We ran DFT-r2SCAN on the (31-1) surface of Y2Tc2C3 (C2/m) and found that its electron work function is 3.47 eV.
We ran r2SCAN+rVV10 on HgBeS2 (I-42d) and found that its enthalpy of formation is -0.70 eV/atom.
We ran r2SCAN+rVV10 on the (100) surface of sulvanite-type Cu$_3$Se$_4$V and found that its surface energy σ is 0.64 J/m².
We ran DD-RSH-CAM with spin-orbit coupling on GaO$_6$Si$_2$ (#2) and found that its computed energy by which the lowest direct gap exceeds the band gap with the DD-RSH-CAM functional is 0.00 eV.
We ran DFT-r2SCAN on As$_4$La$_5$S (#87) (spin-orbit: if heavy) and found that its lowest principal value of ρ$_e$-ph at 300 K from r2SCAN with any correction for spin-orbit interaction is 26.51 micro-ohm cm, its ratio of worst-direction to best-direction resistivity in r2SCAN, after any SOC correction is 1.04, its phonon contribution to the resistivity at 77 K from Ziman's formula with the r2SCAN functional and any spin-orbit coupling (SOC) correction is 4.22 micro-ohm cm, its (1/ρ)(dρ/dT) of the phonon-limited resistivity at 300 K in r2SCAN with any SOC correction is 0.360 % per K, its electron transport relaxation time τ$_{tr}$ at 300 K (Drude model, r2SCAN, incl. any SOC correction) is 20.4 fs and its unscreened plasma frequency (r2SCAN, spin-orbit corrected where applicable) is 2.97 eV.
We ran Boltzmann equation in r2SCAN on Sc3InS6 (C2) (temperature: 300) and found that its BTE-calculated mean phonon thermal conductivity κ$_{ph}$ at 300 K using the r²SCAN functional is 2.05 W/m·K, its minimum principal component of κ$_{ph}$(300 K) from the BTE at the r²SCAN level is 1.60 W/m·K, its κ$_L$ anisotropy (max/min) at 300 K from the r²SCAN phonon BTE is 1.58, its r2SCAN average phonon linewidth-to-frequency ratio at 300 K is 2.3 % and its wave-like tunneling fraction of the lattice thermal conductivity at 300 K calculated with r2SCAN is 15.79 %.
We ran DFT-r2SCAN on HgGa2Se3 (Pmma) (temperature: 300, grain: 20) and found that its κ$_L$ along c at 300 K (r2SCAN-BTE) is 0.49 W/m·K.
We ran DFT-r2SCAN on Ba3Sr4O7 (R-3m) and found that its magnetization M is 0.00 μ_B/atom.
When BaLa2ZnO5 (I4/mcm) is calculated with DFT-r2SCAN, the computed E$_P$ at the smallest direct gap is 0.06 eV.
We ran HSE06 with spin-orbit coupling where it matters, at 300 K on KSbZn (#187) and found that its HSE06 electron DOS mass is 0.37 m₀.
When Sc$_5$Se$_5$Si (#12) is calculated with DFT-r2SCAN, the G-modulus is 50 GPa and the Young modulus is 123 GPa.
We ran strained cells' levels (r2SCAN, without spin-orbit coupling) on GaInTe$_4$Zn (#82) and found that its deformation potential constant for holes is 2.1 eV.
When α-NaMnO2 (C2/m) is calculated with DFT-r2SCAN, the G-modulus is 69 GPa and the Young modulus is 169 GPa.
We ran DFT-r2SCAN on Sc2TaOs3 (Cmmm) and found that its computed electronic band gap is 0.00 eV.
We ran PBE0 on BaCu$_2$O$_2$ (#141) and found that its enthalpy of formation is -1.45 eV/atom.
When As$_4$BeSn$_2$Zn (#121) is calculated with r2SCAN+rVV10, the κ$_L$ along the highest-κ direction at 300 K (r2SCAN, BTE) is 21.88 W/m·K.
When CuNiO2 (C2/m) is calculated with r2SCAN+U, the highest magnetic moment on any atom is 1.65 μ_B, the μ$_{0M}$ is 0.00 T and the energy gain of the FM state over the most stable alternative spin configuration is -102 meV per magnetic atom.
When HgMgSSe (#156) is calculated with AMSET without the carriers' screening of phonons (r2SCAN's bands fitted to HSE06's, with spin-orbit coupling), the relative contribution of polar optical phonons to hole scattering in the pure crystal at 900 K is 95 %, the thermoelectric power factor (PF) anisotropy ratio, best/worst axis, with hole doping optimized for the best axis (AMSET, T = 900 K) is 15.2, the maximum p-type power factor along the best axis at 900 K from AMSET is 11.3 μW/(cm K²), the AMSET-predicted p-type electrical conductivity at a carrier density of 10¹⁹ cm⁻³ and T = 900 K is 7 S/cm and the AMSET carrier mobility at a p-type doping level of 10¹⁹ cm⁻³ and T = 900 K is 4 cm²/Vs.
When TbNi3CuB (P6/mmm) is calculated with DFT-r2SCAN, the D$_{calc}$ is 9.14 g/cm^3, the energy above the convex hull of competing phases is -41 meV/atom and the total DOS at the Fermi energy is 0.49 per eV per atom.
We ran DFT-PBEsol on CSiTa$_3$ (#63) and found that its electrical resistivity of a square nanowire 8 nm wide at 300 K is 31.1 micro-ohm cm.
When Cd$_3$Mg$_2$Se$_5$ (#36) is calculated with r2SCAN+rVV10, the enthalpy of formation is -1.01 eV/atom.
We ran DFT-r2SCAN on the (100) surface of Ta2Co6B (Fm-3m) and found that its surface energy σ is 2.98 J/m².
When Co$_2$Na$_3$O$_6$Sb (#12) is calculated with DFT-HSE06, the cell volume per atom is 11.1 Å³ per atom.
We ran DFT-r2SCAN on CIn$_6$V$_{10}$ (#162) and found that its K$_0$ is 69 GPa.
When In$_3$Zr (#139) is calculated with DFT-r2SCAN, the cell volume per atom is 22.4 Å³ per atom.
When Be2Ge2AsP3 (C2) is calculated with DFT-r2SCAN, the a-axis lattice thermal conductivity at 300 K (r2SCAN, phonon BTE) is 53.90 W/m·K, the κ$_{ph}$(300 K) parallel to b from the Peierls–Boltzmann equation at the r²SCAN level is 49.62 W/m·K, the κ$_L$ along c at 300 K (r2SCAN-BTE) is 50.86 W/m·K, the mean free path above which phonons carry half of the heat at 300 K (Boltzmann transport, r²SCAN) is 473.2 nm, the κ$_L$ (avg., isotopically pure, 300 K, r2SCAN-BTE) is 57.71 W/m·K and the four-phonon contribution to the total scattering rate of heat-carrying phonons at 300 K (BTE, r2SCAN) is 5.2 %.
When A15 Nb$_3$Rh is calculated with DFT-r2SCAN, the cell volume per atom is 17.1 Å³ per atom. When it is measured, the volume is 16.73 Å³/atom (diffraction).
We ran DFT-HSE06 on Li$_3$MnO$_3$ (#136) and found that its computed minimum vertical gap between the valence and conduction bands is 4.03 eV.
We ran DFT-r2SCAN on FePaSc$_2$ (#62) (remark: the magnetic order is undecided) and found that its magnetization M is 0.20 μ_B/atom.
When Ba$_2$HMnO$_9$V$_2$ (#11) is calculated with r2SCAN+U, the enthalpy of formation is -2.64 eV/atom.
When Ni$_2$ScSn$_2$Ti (#160) is calculated with r2SCAN+rVV10, from the optical spectrum, the intraband plasma frequency is 2.58 eV.
We ran DFT-r2SCAN on BiCa$_2$K$_3$O$_6$ (#12) and found that its a-axis lattice thermal conductivity at 300 K (r2SCAN, phonon BTE) is 5.12 W/m·K, its κ$_{ph}$(300 K) parallel to b from the Peierls–Boltzmann equation at the r²SCAN level is 4.43 W/m·K, its κ$_L$ along c at 300 K (r2SCAN-BTE) is 4.14 W/m·K, its mean free path above which phonons carry half of the heat at 300 K (Boltzmann transport, r²SCAN) is 34.9 nm, its κ$_L$ (avg., isotopically pure, 300 K, r2SCAN-BTE) is 4.53 W/m·K and its four-phonon contribution to the total scattering rate of heat-carrying phonons at 300 K (BTE, r2SCAN) is 8.1 %.